When SiGe3O8 (space group Immm) is calculated with GGA-PBEsol, the cell volume per atom is 9.0 Å^3/atom.

We ran rev-vdW-DF2 on SnGe7Se8 (space group Cm, monoclinic) (-1% uniaxial strain parallel to [100]) and found that its cell volume per atom is 23.9 Å^3/atom.

We ran MACE-MPA-0 (machine-learned potential) on Co5Pd3 (space group P-6m2, hexagonal) (+0.5% uniaxial strain parallel to [0001]) and found that its cell volume per atom is 12.8 Å^3/atom.

When Ta2VCN2 (space group Amm2, orthorhombic) is calculated with GGA-PBE, the cell volume per atom is 11.2 Å^3/atom.

We ran GFN1-xTB (tight binding) on Ge5Si6C5 (space group Cm) (at 4 GPa) and found that its cell volume per atom is 15.2 Å^3/atom.

When BaSrZrTiO6 (space group Pmm2, orthorhombic) (-0.75% uniaxial strain parallel to [001]) is calculated with rigid-ion Morse (force field) (remark: doubtful), the cell volume per atom is 13.4 Å^3/atom.

We ran GGA-PBEsol on Y3TiO6 (space group P-62m, hexagonal) (ε_biax = +1.5% in the (0001) plane) and found that its cell volume per atom is 17.1 Å^3/atom.

When WMoO6 (space group I4/mmm, tetragonal) (under 5 GPa pressure) is calculated with GGA-PBEsol, the cell volume per atom is 13.4 Å^3/atom.

When Ga2InAlAs4 (space group P3m1, trigonal) is calculated with GFN1-xTB (tight binding), the cell volume per atom is 23.8 Å^3/atom.

When Cu2ZnSnSe4 (space group I-42m) (-1.6% biaxial strain in the (001) plane) is calculated with SevenNet-0 (machine-learned potential), the cell volume per atom is 23.7 Å^3/atom. In the lab, unstrained Cu2ZnSnSe4 (I-42m) shows a volume of 22.93 Å³/atom (diffraction).

When ScGe2SbSe5 (space group P3m1) (-3% uniaxial strain along [1-100]) is calculated with LDA, the cell volume per atom is 22.7 Å^3/atom.

We ran GGA-PBEsol on TaZn2 (space group Cmmm, orthorhombic) and found that its cell volume per atom is 15.0 Å^3/atom.